Simulation summary

When ZB InAs ((110)-plane biaxial strain: +3%, cell clamped out of plane) is calculated with PBE, the mean nearest-neighbor separation is 2.715 Å, the minimum first-shell coordination distance d_min of In is 2.715 Å and the maximum distance from In to its first-shell neighbors is 2.739 Å.
We ran SevenNet-0 (machine-learned potential) on PtPdMn2 in C2/m (remark: not the ground state) and found that its heat of formation is -0.02 eV atom⁻¹.
We ran HSE06 on SnZn₂SeTe₂ in No. 164 and found that its computed band gap is 0.00 eV.
When LaOI in P4/nmm is calculated with HSE06@PBE, the computed band gap is 5.13 eV. Experiment gives LaOI (P4/nmm) a band gap of 4.82 eV (powder, diffuse reflectance).
When HfMo₂N₃ in No. 164 is calculated with LDA, the D(E) averaged from about 0.4 eV below to about 0.4 eV above E_F is 0.374 states/eV per atom.
We ran MACE-MPA-0+D3(BJ) (machine-learned potential) on BaPbTi2O6 in Pmm2 (remark: doubtful: it relaxed to a cell whose proportions differ from the given one's by over 8%) and found that its volume per atom is 12.9 Å^3/atom.
When zinc-blende GaAs in No. 216 (biaxially strained by -1.5% in the (001) plane) is calculated with PBEsol0, the computed band gap is 1.81 eV. In experiments on unstrained GaAs (F-43m), the band gap is 1.42 eV (300 K).
When LiCdH₂ in No. 123 is calculated with PBEsol, the D(E) averaged from about 0.2 eV below to about 0.2 eV above E_F is 0.174 states/eV per atom and the mean magnitude of the group velocity on the Fermi surface is 9.069 10⁵ m/s.
When CaSrTi2O6 in Pmm2 (-1.5% biaxial strain in the (001) plane) is calculated with PBE, the maximum distance from O to its first-shell neighbors is 1.952 Å and the lattice strain Δd/d_0 of the (001) planes is 4.843 %.
When ordered CdTe₀.₅Se₀.₅ in No. 8 is calculated with HSE06@PBE, the computed band gap is 1.17 eV.
We ran PET-OMat-S (machine-learned potential) on PbCu₂ in No. 139 (remark: without LO-TO splitting) and found that its top zone-centre optical mode is 176 cm⁻¹.
When KLaTi2O6 in Amm2 (+3.6% shear strain between [001] and [100]) is calculated with PBE+U, the conduction-band effective mass is 1.08 m0.
When Sn3Si5 in Cm (-2.4% uniaxial strain along [100]) is calculated with LDA, the volume per atom is 24.0 Å^3/atom.
When SnSi₅C₆ in No. 146 is calculated with MACE-MPA-0 (machine-learned potential), the volume per atom is 11.4 Å^3/atom.
When BiTaSe₄ in No. 65 is calculated with PBEsol (remark: without LO-TO splitting), the top zone-centre optical mode is 233 cm⁻¹.
We ran revTPSS on Ge3Si11 in R3m (-1% uniaxial strain along [0001]) and found that its volume per atom is 20.6 Å^3/atom.